First-principles data

GLLB-SC run on 2H-silicon finished: calculated band gap = 0.75 eV [measured: band gap 1.2 eV (4-layer polytype, optical transmission)]
DFT (PBEsol) run on LiI [Fm-3m], (001) surface, 11.8 Å film finished: ionization potential = 6.04 eV [measured: LiI (Fm-3m): ionisation energy 7.3 eV (photoemission threshold)]
hybrid DFT (HSE06) run on Al₂As₂InSb [Imm2, no. 44], (1 0 0) surface, film 10.5 angstroms in thickness finished: ionization potential = 5.32 eV
DFT (LDA) run on germanium finished: Poisson's ratio (Hill average) = 0.221, longitudinal speed of sound in a polycrystal = 5.077 km/s, transverse speed of sound in a polycrystal = 3.037 km/s, elastic Debye temperature = 355.3 K [measured: Poisson's ratio 0.207 (isotropic average of measured elastic constants), longitudinal speed of sound 5.18 km/s (293 K), transverse speed of sound 3.207 km/s (cubic, 0 K), Debye temperature 370 K (diamond structure, approximate value)]
DFT (PBE) run on nickel disilicide [Fm3̄m, no. 225], (1 1 0) surface, film 11.5 angstroms in thickness (remark: doubtful: it includes the strain energy of another functional's geometry) finished: surface energy = 1.11 J/m2
hybrid DFT (HSE06) run on AlS, Cd substituting for Al in a sheet, 1 in 18 (remark: doubtful) finished: ionization potential = 6.64 eV
DFT (PBEsol) run on Fe₂MnNi₅Pt₄ [P4mm, no. 99] finished: lattice constant a = 3.755 Å, lattice constant c = 10.60 Å
vdW-DF-C09 run on Se₄TiZr [P2/m, no. 10], 2D slab, 2L finished: density of states at the Fermi level = 0.138 states/eV per atom
DFT (LDA) run on HfNTi [Cmmm, no. 65], (1 0 0) surface, film 13.9 angstroms in thickness (remark: doubtful: it includes the strain energy of another functional's geometry) finished: surface energy = 2.60 J/m2
PW91 run on As₂K₄Zn [R3̄m, no. 166], neutral potassium self-interstitial (Kᵢ), 28-site supercell, all Δμ = 0 relative to the elemental phases (remark: doubtful: it includes the strain energy of another functional's geometry) finished: formation energy = 0.65 eV
DFT (PBE) run on Al₂NP [P3m1, no. 156], neutral aluminum vacancy (V_Al) (4-fold site), 36 atoms/cell (remark: doubtful: the moment doesn't fit the electron count, so bands are partly filled on this k-mesh) finished: net spin moment of the cell = 0.842 μB, largest spin moment on one atom = 0.096 μB
PBE+D3(BJ) run on CdS₆Zn₅ [P3m1, no. 156], neutral zinc vacancy (V_Zn) (site 3 of 5), 48-site supercell, all Δμ = 0 relative to the elemental phases (remark: doubtful: it includes the strain energy of another functional's geometry) finished: formation energy = 4.05 eV
rev-vdW-DF2 run on In₃SSe₂ [Cm, no. 8], 2D slab, 2L finished: calculated smallest direct gap = 1.061 eV
RPBE run on CoCu [P6₃/mmc, no. 194], (101̄0) surface, film 4.3 angstroms in thickness finished: magnetic moment = 0.88 μB/atom
r2SCAN+D3(BJ) run on W2MoS5Se [Cm], sheet, 1 layer (remark: doubtful) finished: electron affinity = 4.19 eV
DFT (r2SCAN) run on CoNi₂Si₆ [I4/mmm, no. 139], (1 0 0) surface, film 7.6 angstroms in thickness (remark: doubtful: it includes the strain energy of another functional's geometry) finished: surface energy = 1.60 J/m2
optB88-vdW run on C₂GaV [P6₃mc, no. 186], (101̄0) surface, film 5.7 angstroms in thickness finished: electron affinity = 4.86 eV
HSEsol run on indium phosphide, (1 1 0) surface, film 8.3 angstroms in thickness finished: calculated smallest direct gap = 1.994 eV [measured: bulk InP (sphalerite, F-43m): band gap 1.35 eV (at Γ)]
DFT (PBE) run on CN₃Ti₄ [Pmmm, no. 47], neutral titanium vacancy (V_Ti) (site 1 of 3), 32-site supercell, all Δμ = 0 relative to the elemental phases (remark: doubtful: it includes the strain energy of another functional's geometry) finished: formation energy = 4.49 eV
DFT (r2SCAN) run on tantalum disulfide, 2D slab finished: work function = 6.06 eV
DFT (PBEsol) run on hcp iron [P6₃/mmc, no. 194], (112̄0) surface, film 3.6 angstroms in thickness (remark: doubtful) finished: surface energy = 3.91 J/m2 [measured: Fe (δ, Im-3m): mean surface energy 2.22 J/m² (high temperature, printed temperature unit doubtful)]
DFT (PBEsol) run on B20 manganese monosilicide [P2₁3, no. 198], (0 0 1) surface, film 8.9 angstroms in thickness finished: density of states within about 0.2 eV of the Fermi level = 0.564 states/eV per atom, spin polarisation near the Fermi level = -36.31 %, largest spin moment on one atom = 2.568 μB
DFT (r2SCAN) run on AuMg₅ [R32, no. 155], (101̄0) surface, film 6.2 angstroms in thickness finished: calculated band gap = 0.00 eV
rev-vdW-DF2 run on GaIn₂S₃Se [P3m1, no. 156] finished: volume = 25.2 Å³/atom
DFT (r2SCAN) run on AlIn₄Sb₅ [Cm, no. 8], (0 1 0) surface, film 9.1 angstroms in thickness finished: calculated band gap = 1.07 eV
DFT (PBEsol) run on HfO₈Ti₂Zr [Amm2, no. 38] (remark: doubtful) finished: electron effective mass = 1.01 m_e
DFT (r2SCAN) run on BaPtSi3 [I4mm], Ca substituting for Ba, 1 in 5 finished: density of states within about 0.4 eV of the Fermi level = 0.305 states/eV per atom
DFT (r2SCAN) run on C₂SiTa [R3m, no. 160], (112̄0) surface, film 4.8 angstroms in thickness (remark: doubtful: it includes the strain energy of another functional's geometry) finished: surface energy = 2.06 J/m2
PET-OMAD-S+D3(BJ) (machine-learned potential) run on As₅Ga₂In₃ [Imm2, no. 44] finished: shear modulus (Hill average) = 28.13 GPa, Young's modulus (Hill average) = 73.36 GPa, Poisson's ratio (Hill average) = 0.304, Vickers hardness (empirical estimate) = 4.247 GPa, longitudinal speed of sound in a polycrystal = 4.196 km/s, transverse speed of sound in a polycrystal = 2.226 km/s
PBE+D3(BJ) run on MoNbS2Se2 [P-6m2], Cl substituting for Se, 25% Cl finished: density of states within about 0.4 eV of the Fermi level = 0.607 states/eV per atom
SevenNet-0 (machine-learned potential) run on AlB₂Cr₂ [Cmmm, no. 65], substitutional cadmium on the aluminum site (Cd_Al), biaxially strained by +1% in the ordered crystal's own (100) plane, 1 out of 5 finished: substitution energy = 2.37 eV
DFT (PBE) run on AsNb₂O₈P [Pc, no. 7] (remark: doubtful: it includes the strain energy of another functional's geometry) finished: energy of mixing from AsNbO4 and PNbO4 in the Pna21 structure = -4.409 meV/atom